Computed values

[rVV10] alpha-GeSe (Pnma): mean atomic volume = 25.1 Å³/atom; vs expt.: volume = 22.57 Å³/atom (diffraction)
[SevenNet-0 (machine-learned potential)] TaW (Cmmm, #65), +3% uniaxial strain along [010]: mean atomic volume = 17.2 Å³/atom
[revPBE] InGaN₂ (P3m1, #156): calculated minimum direct energy gap = 0.403 eV; vs expt.: In0.5Ga0.5N (alloy, wurtzite, P63mc): band gap = 1.75 eV (film, 295 K, optical absorption)
[PBE] y-YDS: mean atomic volume = 13.2 Å³/atom; vs expt.: volume = 12.79 Å³/atom (diffraction)
[PBE] cubic CsPbCl3 (Pm-3m), +0.8% biaxial strain in the (111) plane: E_strain = 0.350 meV atom⁻¹, mean in-plane stress (negative in compression) = 0.190 GPa
[Stillinger-Weber (force field)] Cd₅HgTe₆ (P3m1, #156): G_VRH = 18.94 GPa, E_Hill = 49.49 GPa, stiffness matrix element C11 = 69.27 GPa, stiffness matrix element C12 = 30.89 GPa, stiffness matrix element C13 = 27.61 GPa, stiffness matrix element C33 = 72.45 GPa
[HSE06] InSe, sheet: calculated minimum direct energy gap = 2.887 eV
[PBE] BaPbSn2O6 (Amm2): lattice constant a = 8.322 angstrom, length of lattice vector b = 5.885 angstrom, lattice parameter c = 5.926 angstrom, density = 7.758 g/cc, average distance from each atom to its closest neighbor = 2.190 angstrom, shortest Ba nearest-neighbour distance = 2.890 angstrom
[PBEsol] BiGaPAs (P3m1, #156), on the lattice of InGaPAs (remark: doubtful): electronic DOS in a window of about ±0.2 eV centered on the Fermi energy = 0.316 states/eV per atom, average v_F = 5.347 10⁵ m/s
[SevenNet-l3i5 (machine-learned potential)] MnSb (manganese monoantimonide) (P6₃/mmc, #194), started as Pnma: heat of formation = -0.04 eV per atom; vs expt.: formation enthalpy = -27.2 kJ/mol, or -0.141 eV/atom (hexagonal, 298 K)
[GFN1-xTB (tight binding)] B₃N₂P (Cm, #8): calculated minimum direct energy gap = 2.163 eV
[PBE+D3(BJ)] W₃MoS₃Se₅ (P3m1, #156): reciprocal of the direction-averaged inverse hole effective mass = 1.088 mₑ